Computed values

Task: estimate the HSE06@PBE result for Rb2PdF6 (Fm-3m) (-3% biaxial strain in the (001) plane, other dimensions held).
Answer: computed smallest direct gap 4.426 eV

Q: What does rev-vdW-DF2 give for HfSnS4 (P-3m1)?
A: The computed smallest direct gap is 1.560 eV.

Q: What does PBE0 give for InTe (P-6m2)?
A: The computed smallest direct gap is 1.458 eV.
In experiments on InTe (tetragonal TlSe-type, I4/mcm), the band gap is 0.4 eV (77 K, scanning tunnelling spectroscopy).

Task: estimate the WC result for a sheet of BiSb3Se3Te3 (+2.4% biaxial strain in its plane).
Answer: computed smallest direct gap 0.793 eV

Q: What does HSE06 give for Hf1 O6 Pb2 Ti1 (#107) (at p = 5 GPa)?
A: The computed smallest direct gap is 3.743 eV.

Q: What does HSE06@PBE give for a free-standing 2D crystal of Al4 S1 Se3?
A: The computed smallest direct gap is 2.895 eV.

Task: estimate the GW (G0W0 from PBE) result for zinc blende GaP ((001) plane strained biaxially by +2.4%).
Answer: computed smallest direct gap 1.924 eV
In the lab, unstrained GaP (zincblende, F-43m) shows a smallest direct gap of 2.78 eV (300 K).

Q: What does PBE+D3(BJ) give for Ga4SeS3 (P3m1)?
A: The computed smallest direct gap is 1.392 eV.

Task: estimate the PBE result for In1 N2 Sc1 (#166).
Answer: computed smallest direct gap 2.325 eV

Q: What does PBE+U give for CuGaSiO4 (Cc)?
A: The computed smallest direct gap is 1.206 eV.

Q: What does r2SCAN+D4 give for γ-Si₃N₄ (#227)?
A: The computed smallest direct gap is 4.084 eV.
In the lab, Si3N4 (Fd-3m) shows a band gap of 4.8 eV (c (cubic)).

Q: What does HSE03 give for Pb3 S1 Te2 (#139) ((001) plane strained biaxially by +1.6%)?
A: The computed smallest direct gap is 0.739 eV.

Task: estimate the PBE+D3(BJ) result for Al2 S1 Se1 (#187) (fixed Ga₂SeS cell).
Answer: computed smallest direct gap 2.068 eV

Q: What does WC give for cubic BaZrO₃ (#221) (at 8 GPa, starting from the R3m structure)?
A: The computed smallest direct gap is 3.385 eV.
As measured, BaZrO3 (cubic perovskite, Pm-3m) at ambient pressure has a smallest direct gap of 4.86 eV (UV-visible transmittance).

Task: estimate the HSE06 result for Al4 As5 Ga1 (#160).
Answer: computed smallest direct gap 2.154 eV

Q: What does r2SCAN give for Ge1 Hf1 O4 (#65)?
A: The computed smallest direct gap is 2.215 eV.

Q: What does HSEsol give for O6 Pb2 Ti1 Zr1 (#44) (sheared by +3% between the [010] and [001] axes)?
A: The computed smallest direct gap is 4.235 eV.

Q: What does HSE06 give for Ge7 Si1 (#156)?
A: The computed smallest direct gap is 0.625 eV.

Task: estimate the HSE06@PBE result for Al1 In1 Se1 Te1 (#156) ((0001) plane strained biaxially by -0.8%).
Answer: computed smallest direct gap 1.019 eV

Task: estimate the mBJ result for Cu3TeS3Cl (R3m).
Answer: computed smallest direct gap 1.030 eV

Task: estimate the PBEsol result for Cu2 Ga1 O4 Sc1 (#149) ((0001) plane strained biaxially by +3%).
Answer: computed smallest direct gap 1.535 eV

Task: estimate the PBE result for Hf1 O4 Zr1 (#123).
Answer: computed smallest direct gap 3.401 eV

Q: What does r2SCAN give for Hf1 O2 (#29)?
A: The computed smallest direct gap is 5.096 eV.
In experiments on Hf1 O2 (monoclinic, P21/c), the smallest direct gap is 5.61 eV (powder, 300 K, diffuse reflectance).

Q: What does HSE06 give for HfTiZr2O8 (P-1) (-3% biaxial strain in the (001) plane)?
A: The computed smallest direct gap is 4.101 eV.

Task: estimate the PBE+U result for O6 Pb1 Sr1 Ti2 (#121).
Answer: computed smallest direct gap 2.369 eV

Q: What does PBE0@PBE give for Ge1 Rb2 Se3 (#12) (uniaxial strain ∥ [001]: -1.6%)?
A: The computed smallest direct gap is 3.242 eV.

Task: estimate the HSE06@PBE result for O3 Pb1 Zr1 (#38) (sheared by +1.12% between the [001] and [010] axes).
Answer: computed smallest direct gap 3.957 eV

Q: What does HSE06@PBE give for Cd1 Mg5 O6 (#12) ((001) plane strained biaxially by +0.75%)?
A: The computed smallest direct gap is 4.469 eV.

Task: estimate the HSE03 result for Al1 As1 Ga1 P1 (#25) ((001) plane strained biaxially by +1%).
Answer: computed smallest direct gap 1.920 eV

Task: estimate the HSE06@PBE result for Ba1 O2 Zn1 (#152) ((0001) plane strained biaxially by +1.5%).
Answer: computed smallest direct gap 3.844 eV

Task: estimate the SCAN result for GaAlSb2 (Cm).
Answer: computed smallest direct gap 0.847 eV

Task: estimate the PBEsol result for Ag1 Cu7 O4 (#12).
Answer: computed smallest direct gap 0.538 eV